Computed values

r²SCAN predicts that PtGe2 in Pnnm has a volume of 17.7 A^3/atom. Experimentally, it has a volume of 17.39 Å³/atom (diffraction).
r2SCANh gives Be3P2 (beryllium phosphide) in Cmmm a volume of 13.2 A^3/atom.
r2SCAN+rVV10 predicts that ScInS2 (scandium indium sulfide) in R-3m has a volume of 22.3 A^3/atom.
r²SCAN gives Sr4La4Al6WSiO24 in Cmmm a volume of 11.0 A^3/atom.
r²SCAN predicts that BiNi6O8 in Fm-3m has a volume of 10.3 A^3/atom.
r²SCAN predicts that C14 Laves phase ZrTc2 has a volume of 17.0 A^3/atom. Measurements on it find a volume of 17.01 Å³/atom (diffraction).
r2SCAN+rVV10 predicts that Ba6SrBi3F8 (barium strontium bismuth fluoride) in P4mm has a volume of 25.7 A^3/atom.
r²SCAN gives SrZnOTe in P6_3mc a volume of 23.4 A^3/atom.
r2SCAN+rVV10 gives Sr2LaY2Se4I2 in P3m1 a volume of 30.3 A^3/atom.
r²SCAN gives intermetallic NiRh3Be16Al4 in P-43m a volume of 9.3 A^3/atom.
GGA-PBEsol gives LiGaTi2O6 (lithium gallium titanium oxide) in C2/m a volume of 10.8 A^3/atom.
r2SCAN+rVV10 predicts that In2Ga2SiTe4 in P-4 has a volume of 31.2 A^3/atom.
r²SCAN predicts that HgGe2Si20P6H6 in R-3 has a volume of 22.1 A^3/atom.
r²SCAN gives CuAl3As2Te2 in P-4m2 a volume of 25.0 A^3/atom.
GGA-PBEsol gives Ba2AgN (barium silver nitride) in Cmcm a volume of 26.9 A^3/atom.
r2SCAN+U gives Ni11O12 in C2/m a volume of 9.4 A^3/atom.
r²SCAN gives CuMg2AlS4 (copper magnesium aluminum sulfide) in Pmn2_1 a volume of 20.4 A^3/atom.
r2SCAN+U gives Cs4CoTiO6 (cesium cobalt titanium oxide) in Amm2 a volume of 23.0 A^3/atom.
r²SCAN gives K2GaAlO4 (potassium gallium aluminum oxide) in Pbca a volume of 14.7 A^3/atom.
r²SCAN predicts that intermetallic Fe3CoNi4 in I4/mmm has a volume of 11.0 A^3/atom.
r2SCAN+U predicts that CaMnO3 (calcium manganese oxide) in Cmcm has a volume of 10.3 A^3/atom.
r2SCAN+rVV10 predicts that CsBaGaSnTe4 in P2_1/c has a volume of 39.1 A^3/atom.
r²SCAN gives Al3Te5 (aluminum telluride) in Pmma a volume of 33.2 A^3/atom.
r2SCAN+U gives Mg4NiO5 (magnesium nickel oxide) in C2/m a volume of 9.2 A^3/atom.
r2SCANh predicts that RbHf6(CN2)2F21 in C2/m has a volume of 16.2 A^3/atom.
r²SCAN predicts that NbO2 in P21/c has a volume of 11.7 A^3/atom. In experiments on NbO2 (I41/a), the volume is 11.72 Å³/atom (diffraction).
optB86b-vdW predicts that (SF3)(BF4) in P2_13 has a volume of 13.9 A^3/atom. In the lab, (SF3)(BF4) (Pnma) shows a volume of 13.77 Å³/atom (diffraction).
r²SCAN gives ZnBeO2 (zinc beryllium oxide) in P-4m2 a volume of 9.1 A^3/atom.
r²SCAN gives Sr2Bi2ZnTi3O12 in C2 a volume of 12.5 A^3/atom.
r2SCAN+rVV10 gives Tl2In10Sn3Te19 (thallium indium tin telluride) in C2 a volume of 36.3 A^3/atom.
r2SCAN+rVV10 predicts that KNaGa2Te4 (potassium sodium gallium telluride) in C2/c has a volume of 33.4 A^3/atom.
r²SCAN gives Mg2ScNbO6 in R3 a volume of 11.0 A^3/atom.